Simulation summary

intermetallic Ag₂CdPb [Fm3̄m] by GGA-PBE → density of states within about 0.2 eV of the Fermi level 0.320 states/eV per atom, mean Fermi velocity 11.86 10⁵ m/s, elastic constant C11 56.10 GPa, elastic constant C12 57.08 GPa, elastic constant C44 2.57 GPa
AlB2-type titanium diboride, +3.38% [0001]/[11̄00] shear strain by GGA-PBEsol (remark: without LO-TO splitting) → highest zone-center phonon 904 cm⁻¹
intermetallic BaSrGa₁₀ [P6/mmm] by PET-OMAD-S (machine-learned potential) → volume 21.3 Å³ per atom
sodium lithium magnesium fluoride (NaLiMg₂F₆) [Amm2], under 5 GPa by DFT-LDA → electron effective mass 0.57 electron masses
intermetallic HfNi₃ [R3̄m] by r²SCAN → lattice constant a 5.233 Å, lattice constant c 19.09 Å, density 11.70 g/cm³, mean distance to the nearest neighbour 2.512 Å
MnAl2O4 spinel [Fd-3m] by r²SCAN → lattice constant a 8.189 Å, density 4.182 g/cm³, mean distance to the nearest neighbour 1.935 Å, shortest distance from Al to its first shell of neighbours 1.923 Å, longest distance from Al to its first shell of neighbours 1.923 Å; vs measured: a = 8.271 Å (spinel), density 4.15 g/cm³ (galaxite, spinel)
hafnium titanium oxide (HfTi₃O₈) [C222] by GGA-PBEsol → lattice constant a 5.400 Å, lattice constant b 9.844 Å, lattice constant c 5.407 Å, density 5.200 g/cm³, mean distance to the nearest neighbour 1.937 Å
MoReTe4 [Cm] by rev-vdW-DF2 → density 8.515 g/cm³, mean distance to the nearest neighbour 2.704 Å, lattice constant a 14.75 Å, lattice constant b 3.416 Å, lattice constant c 6.228 Å, β of the conventional cell 99.98 °
Mn₂SbTe₅V, isolated sheet, under an in-plane biaxial strain of +2% by PET-OMat-S (machine-learned potential) → energy relative to the unstrained cell 4.425 meV/atom, mean in-plane stress, positive in tension 2.170 N/m
GaIn₃N₃Sb [Pmm2] by PBE+D3(BJ) → density of states within about 0.2 eV of the Fermi level 0.135 states/eV per atom
beryllium cadmium mercury selenide (BeCd₂HgSe₄) [Pmm2] by HSE06@PBE → theoretical band gap 1.32 eV
SbScSe₂Te, isolated sheet by GGA-PBE (remark: doubtful) → electron affinity 4.14 eV
C15 MgZn₂ [Fd3̄m], -3% biaxial strain parallel to (001) by GGA-PBE → volume 15.7 Å³ per atom; vs measured: unstrained MgZn2 (P63/mmc): volume 16.23 Å³/atom (diffraction)
Pb2GeS3 [P-3m1], +2.4% biaxial strain in the (0001) plane by GGA-PBEsol → energy relative to the unstrained cell 7.121 meV/atom, mean in-plane stress, positive in tension 2.027 GPa
cubic calcium hafnium oxide by GGA-PBE → lowest optical phonon at the zone centre (negative if imaginary) -154.8 cm⁻¹, mean electronic relative permittivity 4.420, long-wavelength refractive index (mean over directions) 2.102, birefringence (extraordinary less ordinary index) 0.000
zirconium tungsten oxide (Zr₃WO₈) [P1] by GGA-PBE → formation energy -2.90 eV per atom